{"compound": "CoZn5O6", "space_group": "P3m1", "method": "CHGNet 0.3.0 (machine-learned potential)", "volume [Å³/atom]": 12.4}
{"compound": "MoTaS₂Te₂", "system": "two-dimensional (2D) nanosheet", "method": "PBEsol", "D(E) averaged from about 0.2 eV below to about 0.2 eV above E_F [states/eV per atom]": 0.569}
{"compound": "Zr₄WC₅", "space_group": "R3̄m, #166", "system": "+2.4% strain along the [0001] axis, no transverse cell relaxation", "method": "CHGNet 0.3.0 (machine-learned potential)", "elastic strain energy [meV atom⁻¹]": 7.371, "applied uniaxial stress (σ > 0 for tension) [GPa]": 7.321}
{"compound": "SnSSe", "space_group": "R3m, #160", "system": "using the WSSe cell parameters", "method": "optB88-vdW", "D(E) averaged from about 0.2 eV below to about 0.2 eV above E_F [states/eV per atom]": 0.689, "average electron speed at the Fermi level [10⁵ m/s]": 6.063}
{"compound": "Cs₂GeSnBr₂Cl₄", "space_group": "I4/mmm, #139", "method": "r2SCAN", "density [g/cm^3]": 3.776, "average nearest-neighbor distance [Å]": 2.917, "a [Å]": 7.664, "c lattice constant [Å]": 11.36, "mean Ge-site bond distance (CN = 6) [Å]": 2.681}
{"compound": "HfZr₂S₆", "space_group": "P3̄m1, #164", "method": "revTPSS", "volume [Å³/atom]": 18.9}
{"compound": "AuAl", "space_group": "Pm3̄m, #221", "method": "r2SCAN", "density [g/cm^3]": 11.54, "average nearest-neighbor distance [Å]": 2.756, "a [Å]": 3.182, "shortest interatomic distance involving Au [Å]": 2.756, "measured": "AuAl (monoclinic B31, P21/m): density 10.7 g/cm³"}
{"compound": "GeSi₅", "space_group": "Imm2, #44", "system": "under 4 GPa pressure", "method": "LDA", "lowest zone-center optical phonon frequency (negative if imaginary) [1/cm]": 112.7}
{"compound": "Pb₃ZnSe₄", "space_group": "R3̄m, #166", "method": "PBE", "volume [Å³/atom]": 27.1}
{"compound": "ordered Sn₀.₁₂₅Ge₀.₇₅Si₀.₁₂₅", "space_group": "R3m, #160", "system": "(112̄0) in-plane biaxial strain of +2%", "method": "PET-OMAD-S (machine-learned potential)", "volume [Å³/atom]": 24.6}
{"compound": "anatase-type ZrO2", "space_group": "I41/amd", "system": "-1.5% uniaxial strain along [001]", "method": "PET-OMat-S+D3(BJ) (machine-learned potential)", "elastic strain energy [meV atom⁻¹]": 1.406, "applied uniaxial stress (σ > 0 for tension) [GPa]": -2.067}
{"compound": "Sc₃CdC", "space_group": "Pm3̄m, #221", "method": "PET-MAD-S 1.6 (machine-learned potential)", "polycrystalline P-wave velocity [km s⁻¹]": 6.457, "polycrystalline transverse sound velocity [km s⁻¹]": 4.053, "θ_D^el [K]": 501.8}
{"compound": "SnCdS2", "space_group": "P4/mmm", "method": "PET-OMAD-S (machine-learned potential)", "remark": "without LO-TO splitting", "highest optical phonon frequency at Γ [1/cm]": 195}
{"compound": "Bi₆Te₅Se", "space_group": "P3m1, #156", "system": "(0001) in-plane biaxial strain of -2%", "method": "PBE+D3(BJ)", "remark": "doubtful: the k-points may have missed a band edge, or a crossing of bands", "calculated min. direct gap [eV]": 0.214}
{"compound": "PtPd₅Ge₂Si", "space_group": "Pm, #6", "method": "MACE-MPA-0 (machine-learned potential)", "volume [Å³/atom]": 15.2}
{"compound": "monoclinic InGaO3", "space_group": "C2/m", "system": "at 5 GPa", "method": "PBE", "effective mass of electrons [m0]": 0.21}
{"compound": "Pb2SbTaS6", "space_group": "C2/m", "method": "SevenNet-l3i5 (machine-learned potential)", "volume [Å³/atom]": 25.0}
{"compound": "LuInGa2O6", "space_group": "Cm", "method": "MACE-MPA-0 (machine-learned potential)", "K_0 [GPa]": 122}
{"compound": "GaAs", "space_group": "P63mc", "system": "on the lattice of GaP", "method": "PBE", "remark": "without LO-TO splitting", "highest optical phonon frequency at Γ [1/cm]": 294, "measured": "GaAs (P63mc): highest zone-centre phonon 267 cm⁻¹ (nanostructure, Raman scattering at room temperature)"}
{"compound": "MoNi₃", "space_group": "Pmmn, #59", "system": "using the NbNi₃ cell parameters", "method": "revTPSS", "D(E) averaged from about 0.2 eV below to about 0.2 eV above E_F [states/eV per atom]": 0.843}
{"compound": "CsLaNi₄As₄", "space_group": "C2/m, #12", "method": "r2SCAN", "D(E) averaged from about 0.2 eV below to about 0.2 eV above E_F [states/eV per atom]": 0.656}
{"compound": "ZrW₂TaSi₈", "space_group": "C222, #21", "method": "PET-OMat-S (machine-learned potential)", "lowest zone-center optical phonon frequency (negative if imaginary) [1/cm]": 107.3}
{"compound": "BiTe", "space_group": "P6₃/mmc, #194", "system": "initialized in the NiAs-type phase", "method": "PBE+D3(BJ)", "heat of formation [eV/atom]": -0.05, "measured": "BiTe (P-3m1): formation enthalpy -34 kJ/mol (298 K, EMF of concentration cells)"}
{"compound": "Mg₃Cd₃S₅Se", "space_group": "P3m1, #156", "method": "r2SCAN", "effective mass of electrons [m0]": 0.24}